DFT results

| compound | symmetry | case | functional | remark | result | experimental value |
|---|---|---|---|---|---|---|
| InAlAsBi | Pmm2 | at the lattice parameters of InAlAsSb | DFT (PBEsol) | - | nearest-neighbor distance averaged over all atoms 2.572 Å; average nearest-neighbor distance at the 4-coordinate Bi site 2.739 Å | - |
| TaNbO4 | Cmmm | - | DFT (PBEsol) | - | mean atomic volume 12 Å³ per atom | - |
| PtAl | R3̄m | - | DFT-LDA | - | density of states within about 0.2 eV of the Fermi energy 0.258 states/eV per atom; avg. Fermi velocity vF 9.911 10⁵ m/s | - |
| 15R-SiC | R3m | - | DFT (PBE) | - | unit-cell parameter a 3.093 Å; unit cell dimension c 37.96 Å; mass density 3.175 g/cm³; nearest-neighbor distance averaged over all atoms 1.894 Å; shortest Si–X distance (X any atom) 1.893 Å | a = 3.073, c = 37.7 Å (15R), density 3.21 g/cm³ (15R) |
| Sb4Se3Te3 | - | sheet, +2.25% uniaxial strain along a shortest lattice vector, other dimensions held | HSE06@PBE | - | theoretical min. direct gap 1.196 eV | - |
| CdSnP₂ | P4̄m2 | at p = 2 GPa | DFT (PBE) | - | mean atomic volume 25 Å³ per atom | - |
| Au2BrI | Amm2 | +2% biaxial strain in the (010) plane | PBE+D3(BJ) | - | electronic DOS g(EF) 0.088 states/eV per atom; mean in-plane stress (negative in compression) 1.840 GPa | - |
| B2 NiAl | Pm3̄m | - | MACE-MPA-0 (machine-learned potential) | - | mean atomic volume 12 Å³ per atom | volume 11.96 Å³/atom (diffraction) |
| SnGeSi10 | Cm | - | AM05 | - | mean atomic volume 21 Å³ per atom | - |
| YSc₂AlN₄ | I4/mmm | at p = 6 GPa | HSE06 hybrid DFT | - | theoretical bandgap 1.3 eV | - |
| CuGaCr4S8 | F-43m | - | DFT (PBE) | - | magnetic moment 0.9 μB per atom | - |
| In4BP5 | Cm | +2% biaxial strain in the (001) plane | DFT (PBE) | doubtful: the gap is so narrow that the bands may be inverted | effective mass of electrons 0.28 m0 | - |
| TiTaC₂ | P4/mmm | - | DFT (PBEsol) | - | mean atomic volume 10 Å³ per atom | - |
| PbSi2 | C2/m | -1.6% biaxial strain in the (001) plane | PET-OMat-S (machine-learned potential) | - | mean atomic volume 26 Å³ per atom | - |
| RhCuAl₄ | P4/mmm | - | DFT (PBEsol) | - | density of states within about 0.2 eV of the Fermi energy 0.465 states/eV per atom | - |
| HfNi₆Al | P4/mmm | - | DFT (PBE) | - | ΔHf -0.5 eV per atom | - |
| Ga₅AlSb₆ | Pm | - | DFT-LDA | - | mean atomic volume 28 Å³ per atom | - |
| InS | - | 2D sheet, biaxial in-plane strain ε = +0.5% | DFT-LDA | - | E_vac − E_VBM 5.9 eV | - |
| PdRuSi | P6̄2m | +2% (0001) biaxial strain | DFT (PBEsol) | - | lattice strain Δd/d0 of the (0001) planes -2.956 % | - |
| GaN | - | +2% (0001) biaxial strain | PET-OMAD-S (machine-learned potential) | - | E_strain 11.19 meV/atom; mean in-plane stress (negative in compression) 7.544 GPa | - |
| Ag₃InGa₂C₃ | P6̄2m | - | DFT (PBEsol) | - | mean atomic volume 16 Å³ per atom | - |
| ZnSnO3 | R3c | +3% biaxial strain in the (0001) plane, other dimensions held | DFT-LDA | - | effective mass of electrons 0.13 m0 | - |
| FeCo₂Ni | P4/mmm | - | r2SCAN meta-GGA | - | ΔHf -0.1 eV per atom | - |
| InAl₃P₂As₂ | Pmm2 | - | DFT (PBE) | - | softest optical mode frequency at q = 0 (negative if unstable) 61.68 1/cm; one-third of the trace of the high-frequency dielectric tensor 9.632; n_avg (long-wavelength limit, mean over directions) 3.103 | - |